Simulation summary

According to DFT (PBEsol), cubic TaAlCo4 (F-43m, #216) has a V/N of 12 Å³/atom.

At the PET-MAD-S 1.6 (machine-learned potential) level, orthorhombic TiNb5Mo6 (Immm, #71) shows a V/N of 17 Å³/atom.

According to PET-MAD-S 1.6+D3(BJ) (machine-learned potential), InGa2Te2Se (Cm) has a V/N of 30 Å³/atom.

According to PET-MAD-S 1.6 (machine-learned potential), tetragonal ZrTi2Ru3 (P4/mmm, #123) has a V/N of 16 Å³/atom.

According to DFT (PBEsol), triclinic AgAu5Sn4Sb4 (P-1, #2) has a V/N of 24 Å³/atom.

According to PET-MAD-S 1.6+D3(BJ) (machine-learned potential), triclinic CsHg2TlTeSe3 (P1, #1) has a V/N of 36 Å³/atom.

At the r2SCAN meta-GGA level, orthorhombic ordered Pb4SnSe0.5S2.5Te2 (Amm2, #38) shows a V/N of 30 Å³/atom.

According to r2SCAN meta-GGA, hexagonal Nb2CuZn3 (P63/mmc, #194) has a V/N of 14 Å³/atom.

According to vdW-DF, KInF3 (R-3) has a V/N of 20 Å³/atom.

At the PET-OMAD-S (machine-learned potential) level, La2IrPd (P4/mmm) shows a V/N of 23 Å³/atom.

Experimentally, In2S3 (R-3c) has a volume of 21.83 Å³/atom (diffraction). According to PET-OMAD-S (machine-learned potential), corundum-type indium sulphide has a V/N of 22 Å³/atom.

As measured, Sr2MnO3Cl (P4/nmm) has a volume of 15.54 Å³/atom (diffraction). According to DFT (PBEsol), tetragonal Sr2MnO3Cl (P4/nmm, #129) has a V/N of 15 Å³/atom.